DFT results

## BiS2 [C2/m]
PBE results
electron effective mass: 0.35 mₑ

## hexagonal Ni$_2$P, -3.6% uniaxial strain along [0001]
RPBE results
density of electronic states g(E) within roughly 0.2 eV on either side of the Fermi level: 0.623 states/eV per atom

## Li1 Pb1 [Amm2]
PBE+D3(BJ) results
density of electronic states g(E) within roughly 0.4 eV on either side of the Fermi level: 0.371 states/eV per atom

## As1 Ga2 In2 P2 Sb1 [P1]
PET-MAD-S 1.6 (machine-learned potential) results
G$_H$: 32.40 GPa
VRH Young's modulus: 82.38 GPa
ω$_{max}$(Γ) of the simulation cell: 343.3 cm⁻¹
energy per atom referenced to the Pm-ordered phase with 62% unlike pairs: 10.27 meV atom⁻¹
ν (Hill average): 0.271
H$_V$ (empirical estimate): 4.893 GPa

## Al1 Cu1 Nb2 [Pmmm], -0.5% biaxial strain in the (001) plane
LAK results
density of electronic states g(E) within roughly 0.2 eV on either side of the Fermi level: 0.524 states/eV per atom

## Al1 La2 O6 Sc1 [R3]
r2SCAN results
electron effective mass: 1.06 mₑ

## Co3 Ni1 [Pm-3m]
r2SCAN results
remark: doubtful: it includes the strain energy of another functional's geometry
formation energy: -0.02 eV atom⁻¹

## Co1 Mo1 [P4/mmm]
PBEsol results
remark: without LO-TO splitting
highest phonon wavenumber at q = 0 (without LO–TO splitting): 237 cm⁻¹

## Ru3 W1 [Pm-3m], on the lattice of NbRu3
PBE results
compression modulus: 281 GPa

## Ge1 Mg1 N2 [R-3m], +0.8% uniaxial strain along [0001]
HSEsol results
calculated direct gap E$_g$,dir: 3.823 eV
observed: Ge1 Mg1 N2 (Pna21): band gap = 4.28 eV (film, optical transmittance)

## Ag1 Mg1 [R-3m]
LDA results
density of electronic states g(E) within roughly 0.2 eV on either side of the Fermi level: 0.316 states/eV per atom

## S10 Sb1 Ta3 [P4mm]
MACE-MPA-0 (machine-learned potential) results
softest optical mode frequency at q = 0 (negative if unstable): -103.1 cm⁻¹

## O4 Pb3 Sn1 [I4mm]
LDA results
remark: doubtful: it includes the strain energy of another functional's geometry
energy relative to the ordered P4mm structure: -13.14 meV atom⁻¹

## Co1 Sn2 [I4/mcm], +3% biaxial strain in the (001) plane
PET-OMat-S (machine-learned potential) results
atomic volume: 19.4 Å³ per atom
observed: unstrained Co1 Sn2 (I4/mcm): volume = 18.42 Å³/atom (diffraction)

## Co2 In1 Sc1 Zr1 [Cmmm]
PET-OMat-S (machine-learned potential) results
softest optical mode frequency at q = 0 (negative if unstable): 99.60 cm⁻¹

## rock-salt VC
SCAN results
density of electronic states g(E) within roughly 0.2 eV on either side of the Fermi level: 0.537 states/eV per atom
average electron speed at the Fermi level: 4.929 10⁵ m/s

## Ga1 N6 Sc4 Y1 [Cm]
SevenNet-0+D3(BJ) (machine-learned potential) results
softest optical mode frequency at q = 0 (negative if unstable): 87.14 cm⁻¹

## Cl6 K2 W1 [Fm-3m]
PET-OMAD-S (machine-learned potential) results
atomic volume: 25.1 Å³ per atom

## I1 Sc1 Se2 Sn1 [I-4m2], +1% uniaxial strain along [001]
PBEsol results
calculated direct gap E$_g$,dir: 0.668 eV

## Ga2 S1 Te1 [R-3m]
PBEsol results
crystal density: 5.963 g/cc
average nearest-neighbor distance ⟨d$_{NN}$⟩: 2.706 Å
length of lattice vector a: 3.903 Å
cell length c: 18.94 Å
⟨d$_{NN}$⟩ (Ga site, 6-fold coordination): 2.755 Å

## Ge1 S2 Sn1 [P4/mmm]
LDA results
c$_{44}$: 24.98 GPa
ν (Hill average): 0.241
longitudinal sound speed in the polycrystalline material: 4.947 km/s
transverse sound velocity v$_t$ of the polycrystalline aggregate: 2.889 km/s
θ$_D$^el: 344.3 K

## ScVZn2 [P4/mmm]
PBEsol results
density of electronic states g(E) within roughly 0.2 eV on either side of the Fermi level: 0.859 states/eV per atom
average electron speed at the Fermi level: 2.039 10⁵ m/s
spin polarisation in the vicinity of the Fermi level: -15.37 %
maximum local spin moment: 1.348 μ_B

## Re1 S1 Sn1 Te3 [P3m1]
r²SCAN+rVV10 results
atomic volume: 25.0 Å³ per atom

## Se [P3$_1$21]
r²SCAN+D3(BJ) results
calculated direct gap E$_g$,dir: 1.243 eV
observed: smallest direct gap = 1.95 eV (at an unstated temperature)

## NaCl-type SnP
LDA results
formation energy: -0.07 eV atom⁻¹

## Nb1 Si4 Ti1 [Amm2]
PET-OMAD-S (machine-learned potential) results
remark: without LO-TO splitting
highest phonon wavenumber at q = 0 (without LO–TO splitting): 452 cm⁻¹

## Ga3 In1 O6 [R3], +2.4% biaxial strain in the (0001) plane
PBEsol results
strain perpendicular to the (0001) plane: -1.899 %

## 1T-SnSe$_2$ [P-3m1], +1.5% uniaxial strain along [1-100], other dimensions held
PBE+D3(BJ) results
average nearest-neighbor distance ⟨d$_{NN}$⟩: 2.730 Å
distance from selenium to the closest atom in its first coordination shell: 2.730 Å
maximum distance from Se to its first-shell neighbors: 2.747 Å

## PdNiGeSi [Pm]
PBEsol results
⟨d$_{NN}$⟩ (Pd site, 10-fold coordination): 2.612 Å

## Ga1 In1 N3 Sc1 [P3m1]
PET-OMAD-S (machine-learned potential) results
softest optical mode frequency at q = 0 (negative if unstable): 111.7 cm⁻¹

## Mo1 N2 Zr1 [R-3m], -1.5% biaxial strain in the (0001) plane
PBEsol results
density of electronic states g(E) within roughly 0.2 eV on either side of the Fermi level: 0.505 states/eV per atom
elastic strain energy: 6.183 meV atom⁻¹
average in-plane stress (σ$_{xx}$ + σ$_{yy}$)/2 (tensile > 0): -5.365 GPa

## Mo2 Se1 Te3 [P3m1]
PBE results
electron effective mass: 0.48 mₑ